DFT results

formula  space group  case  theory  remark  calculated band gap [eV]  observed
MgPd2As  Cmcm  (001) surface, 7.2 Å film  r²SCAN  -  0.0  -
K2CuNbSe4  Fddd  -  HSE  -  2.5  -
CoPt2Ni3  P-3m1  (10-10) surface plane, film 6.8 angstroms in thickness  HSE  -  0.0  -
ordered Mo0.25W0.75Te2  Pm  -  OFR2  -  0.0  -
Pt5B2  C2/c  -  GGA-PBEsol  -  0.0  -
YWN3  Ama2  (010) surface plane, film 14.5 angstroms in thickness  GGA-PBEsol  -  1.4  -
YAu2Ga2  P4/nmm  (100) surface plane, film 6.4 angstroms in thickness  HISS  -  0.0  -
Zr2Nb3MoN6  Amm2  -  HSE03  -  0.0  -
SrPdTe  I4_1md  (110) surface plane, film 14.1 angstroms in thickness  HSE  -  1.0  -
Nb2Co5Ir  I4/mmm  -  r2SCAN+rVV10  -  0.0  -
ordered Rb0.5K0.5Cl  Fm-3m  (110) surface plane, film 8.1 angstroms in thickness  GGA-PBEsol  -  4.2  -
BeGeN2  Pna21  (100) surface, 5.1 Å film  HSE  -  3.3  bulk BeGeN2 (Pmc21): band gap = 4.9 eV (powder, diffuse reflectance)
Zr3PdHg4  I4/mmm  -  HSE  -  0.0  -
CsInBr2  C2/c  (001) surface plane, film 16.7 angstroms in thickness  sX-LDA  -  2.5  -
ordered HgS0.6Se0.4  C2  (100) surface plane, film 18.9 angstroms in thickness  HSE  -  1.1  -
SrCuBi  P-6m2  (11-20) surface, 4.5 Å film  GGA-PBEsol  -  0.2  -
MoSi2-type Au2Al  I4/mmm  (101) surface plane, film 6.2 angstroms in thickness  HSE  -  0.0  bulk Au2Al (phase not stated): band gap = 0 eV (metallic, no gap)
VAu  P2_1/m  (100) surface plane, film 10.9 angstroms in thickness  LDA  -  0.0  -
ordered Mg0.4Cd0.6S0.2Se0.8  R3m  (11-20) surface plane, film 4.2 angstroms in thickness  HSE  -  3.3  -
Ti8C3N2  C2/m  (110) surface plane, film 5.1 angstroms in thickness  r²SCAN  -  0.0  -
WInO4  P2_1/c  (001) surface plane, film 8.0 angstroms in thickness  HSE  -  0.0  -
ordered Mg0.5Cd0.5I2  P2/m  atomically thin sheet, 2-layer stack  LDA  -  2.0  -
TiIrZn2  F-43m  (110) surface plane, film 6.5 angstroms in thickness  HISS+SOC  -  0.0  -
In2TeS  R3m  -  LDA  doubtful: the k-points may have missed a band edge, or a crossing of bands  0.3  -
SrGeTeO6  P312  (11-20) surface plane, film 7.6 angstroms in thickness  HSE  -  3.5  -
LaScAl2  P4/mmm  (110) surface, 12.5 Å film  HSE  -  0.0  -
Y2HfAs3  C2/m  -  BEEF-vdW  -  0.0  -
beta-lithium aluminium hydride  -  (001) surface plane, film 13.0 angstroms in thickness  HSE  -  5.3  -
Pd5Sn  Cmme  (110) surface plane, film 9.1 angstroms in thickness  HSE  -  0.0  -
MgLaPd2Al  P4/nmm  (100) surface plane, film 10.7 angstroms in thickness  WC  -  0.0  -
Nb5Ru6Pd  Immm  (001) surface plane, film 12.7 angstroms in thickness  HSE  -  0.0  -
Ca2MnO4  Pbam  (010) surface, 4.6 Å film  r²SCAN  -  1.5  -